Computed values

DFT (PBE) run on RuTiSr2O6 (I4/m) finished: DOS within ~0.2 eV of E_F = 0.247 states/eV per atom, spin polarization near the Fermi level = -80.90 %, highest spin moment of any atom = 1.372 μB
DFT (PBE) run on Nb2CSi (Pmmn), at 4 GPa finished: DOS within ~0.2 eV of E_F = 0.581 states/eV per atom
DFT (r2SCAN) run on Ru2Si (P6_3/mmc) finished: DOS within ~0.2 eV of E_F = 0.877 states/eV per atom, spin polarization near the Fermi level = -47.28 %, highest spin moment of any atom = 1.050 μB
DFT-LDA run on Pt2SeTe, free-standing 2D crystal finished: DOS within ~0.2 eV of E_F = 0.585 states/eV per atom
PW91 run on Zn5Sr (P6/mmm) finished: DOS within ~0.2 eV of E_F = 0.376 states/eV per atom
DFT (r2SCAN) run on fcc Ni finished: DOS within ~0.2 eV of E_F = 1.321 states/eV per atom, mean Fermi velocity ⟨v_F⟩ = 3.338 10⁵ m/s, spin polarization near the Fermi level = -77.88 %, highest spin moment of any atom = 0.736 μB, intraband plasma frequency ω_p (isotropic average) = 7.577 eV, ρ × λ (directional average) = 4.565 10⁻¹⁶ Ω m²; vs experiment: ordered moment = 0.6 μB (fcc, for Ni, 0 K, neutron diffraction), plasma energy = 4.88 eV (Drude fit by eye to infrared optical constants); Ni (Fm-3m): product of resistivity and mean free path = 18.3 10⁻¹⁶ Ω m² (film, 295 K, by Fuchs' model, Fuchs-Sondheimer fit of resistivity against thickness)
DFT (PBEsol) run on TaFeSe4, free-standing 2D crystal, uniaxial strain ε_xx = +1.2%, x ∥ shortest lattice vector finished: DOS within ~0.2 eV of E_F = 0.293 states/eV per atom
DFT (PBEsol) run on CuAu-type BiNa finished: DOS within ~0.2 eV of E_F = 0.386 states/eV per atom, mean Fermi velocity ⟨v_F⟩ = 10.08 10⁵ m/s
DFT (r2SCAN) run on infinite-layer FeCaO2 (P4/mmm) finished: DOS within ~0.2 eV of E_F = 0.312 states/eV per atom, mean Fermi velocity ⟨v_F⟩ = 3.537 10⁵ m/s, spin polarization near the Fermi level = -67.32 %, highest spin moment of any atom = 3.354 μB
DFT-LDA run on YZn (Pm-3m), on the lattice of LaZn finished: DOS within ~0.2 eV of E_F = 1.158 states/eV per atom, mean Fermi velocity ⟨v_F⟩ = 3.047 10⁵ m/s
DFT-LDA run on TiZrSi2 (Cmmm) finished: DOS within ~0.2 eV of E_F = 0.534 states/eV per atom
DFT-LDA run on FeMn (Pm-3m) finished: DOS within ~0.2 eV of E_F = 1.167 states/eV per atom, mean Fermi velocity ⟨v_F⟩ = 3.047 10⁵ m/s, spin polarization near the Fermi level = 52.07 %, highest spin moment of any atom = 1.559 μB
rVV10 run on GaAuO2 (P4/mmm) (remark: doubtful: the average over energy may be far from the value at the Fermi level itself, and can even change the other way) finished: DOS within ~0.2 eV of E_F = 0.568 states/eV per atom
DFT (PBE) run on NiGa2Se4 (I-42m) finished: DOS within ~0.2 eV of E_F = 0.619 states/eV per atom, spin polarization near the Fermi level = -60.63 %, highest spin moment of any atom = 1.067 μB
DFT (PBEsol) run on TiMoCN (R3m), on the lattice of TiZrCN finished: DOS within ~0.2 eV of E_F = 0.443 states/eV per atom, mean Fermi velocity ⟨v_F⟩ = 4.512 10⁵ m/s
DFT (PBEsol) run on Pb4Pt (P4/nbm), at 1.5 GPa (remark: doubtful: the k-mesh, or the interpolation on it, may be too coarse) finished: DOS within ~0.2 eV of E_F = 0.489 states/eV per atom
DFT (PBE) run on YAgOTe (P3m1) finished: DOS within ~0.2 eV of E_F = 0.291 states/eV per atom, mean Fermi velocity ⟨v_F⟩ = 2.886 10⁵ m/s
DFT (r2SCAN) run on PdPtGeSi (P2_1/m), ε_biax = +0.5% in the (100) plane finished: DOS within ~0.2 eV of E_F = 0.262 states/eV per atom, strain energy = 0.562 meV atom⁻¹, half-trace of the in-plane stress tensor (compression negative) = 1.170 GPa
PBE+D3(BJ) run on Hf2TaS3Se3 (P3m1), -1.2% biaxial strain in the (0001) plane finished: DOS within ~0.2 eV of E_F = 0.285 states/eV per atom, strain energy = 3.568 meV atom⁻¹, half-trace of the in-plane stress tensor (compression negative) = -2.004 GPa
DFT (PBEsol) run on PdCoOS (R3m), -2% biaxial strain in the (11-20) plane (remark: doubtful) finished: DOS within ~0.2 eV of E_F = 0.357 states/eV per atom
vdW-DF-cx run on MoWTaS6 (P3m1), ε_biax = -0.75% in the (0001) plane finished: DOS within ~0.2 eV of E_F = 0.263 states/eV per atom
PBE+D3(BJ) run on PtTaS4 (P2/m), at 2 GPa finished: DOS within ~0.2 eV of E_F = 0.569 states/eV per atom
DFT (PBEsol) run on Cu5Ni4Co (P-6m2), at 10 GPa finished: DOS within ~0.2 eV of E_F = 0.870 states/eV per atom, spin polarization near the Fermi level = -23.95 %, highest spin moment of any atom = 1.497 μB
PW91 run on RhRu2 (Cmcm) finished: DOS within ~0.2 eV of E_F = 0.893 states/eV per atom
DFT (PBE) run on CuZnS2 (P3m1) finished: DOS within ~0.2 eV of E_F = 0.504 states/eV per atom, mean Fermi velocity ⟨v_F⟩ = 3.681 10⁵ m/s, Voigt–Reuss–Hill shear modulus = 22.40 GPa, isotropic Young's modulus in the Voigt–Reuss–Hill (VRH) scheme = 60.71 GPa, elastic stiffness constant C11 = 101.4 GPa, elastic stiffness constant C12 = 57.54 GPa
DFT (PBEsol) run on Nb (Im-3m) finished: DOS within ~0.2 eV of E_F = 1.475 states/eV per atom, mean Fermi velocity ⟨v_F⟩ = 5.752 10⁵ m/s, intraband plasma frequency ω_p (isotropic average) = 9.434 eV, ρ × λ (directional average) = 3.835 10⁻¹⁶ Ω m²; vs experiment: plasma energy = 7.21 eV (from infrared Drude fit, optical), product of resistivity and mean free path = 3.7 10⁻¹⁶ Ω m² (the empirical constant of Goodman and Kuhn)
DFT (PBEsol) run on nickeline (NiAs), ε_biax = -2% in the (0001) plane finished: DOS within ~0.2 eV of E_F = 0.505 states/eV per atom, strain energy = 9.018 meV atom⁻¹, half-trace of the in-plane stress tensor (compression negative) = -5.204 GPa
DFT (r2SCAN) run on TlLi (Fd-3m) finished: DOS within ~0.2 eV of E_F = 0.217 states/eV per atom, mean Fermi velocity ⟨v_F⟩ = 7.693 10⁵ m/s, elastic stiffness constant C11 = 29.47 GPa, elastic stiffness constant C12 = 33.24 GPa, elastic stiffness constant C44 = 15.62 GPa
DFT (PBEsol) run on Pd (Fm-3m) finished: DOS within ~0.2 eV of E_F = 2.122 states/eV per atom, mean Fermi velocity ⟨v_F⟩ = 2.970 10⁵ m/s, Voigt–Reuss–Hill shear modulus = 55.57 GPa, isotropic Young's modulus in the Voigt–Reuss–Hill (VRH) scheme = 152.9 GPa, elastic stiffness constant C11 = 246.5 GPa, elastic stiffness constant C12 = 184.0 GPa; vs experiment: shear modulus = 44.1 GPa (polycrystal, 293 K), Young's modulus = 112 GPa (fcc, 298 K), C11 = 227.1 GPa (single crystal, 300 K), C12 = 174.15 GPa (single crystal, 220 K)
DFT (PBEsol) run on SiGe (I-4m2) finished: DOS within ~0.2 eV of E_F = 0.363 states/eV per atom, mean Fermi velocity ⟨v_F⟩ = 13.40 10⁵ m/s
LAK run on Fe2Co3Pt3 (P4mm) finished: DOS within ~0.2 eV of E_F = 0.543 states/eV per atom, spin polarization near the Fermi level = -47.77 %, highest spin moment of any atom = 3.389 μB
DFT (PBE) run on NbRuSr2O6 (P4/mmm), ε_biax = -0.8% in the (110) plane finished: DOS within ~0.2 eV of E_F = 0.248 states/eV per atom, spin polarization near the Fermi level = -44.23 %, highest spin moment of any atom = 0.877 μB, strain energy = 1.719 meV atom⁻¹, half-trace of the in-plane stress tensor (compression negative) = -2.516 GPa